* Zr2TiSe3H3I3 (space group Cm): HSE06+D3 calculated band-gap energy 1.86 eV
* In$_{3}$AlP$_{2}$As$_{2}$ (space group Cm): HSE06 calculated band-gap energy 1.32 eV
* KSnSeS$_{2}$ (space group P1): LDA calculated band-gap energy 1.02 eV
* Y$_{6}$TeO$_{12}$ (space group R$\bar{3}$): GW (G0W0 from r2SCAN) calculated band-gap energy 5.26 eV
* ε-TaN (space group P$\bar{6}$2m), at p = 2 GPa: HISS calculated band-gap energy 0.00 eV; vs expt.: TaN (ε, hexagonal, P-62m) at ambient pressure: band gap = 0 eV (a metal, no gap)
* ordered AlP$_{0.75}$As$_{0.25}$ (space group Amm2): r²SCAN calculated band-gap energy 1.68 eV
* L21 TaCo$_{2}$Al: M06-SX calculated band-gap energy 0.00 eV
* YBiSbInO$_{6}$ (space group R3), at p = 2 GPa: GW (G0W0 from HSE06) calculated band-gap energy 4.44 eV
* CoPt$_{4}$Ni (space group P4/mmm): HISS calculated band-gap energy 0.00 eV
* Ba$_{3}$OSe$_{2}$ (space group P$\bar{3}$m1), same cell size and shape as Ba$_{3}$OS$_{2}$: MS0 calculated band-gap energy 2.25 eV
* CsAuF$_{6}$ (space group R$\bar{3}$), (10$\bar{1}$0) biaxial strain, ε = -3%: HSE06 calculated band-gap energy 4.47 eV
* CdSnP$_{2}$ chalcopyrite, +1.5% [110]/[001] shear strain: HISS calculated band-gap energy 1.64 eV; vs expt.: unstrained CdSnP2 (I-42d): band gap = 1.17 eV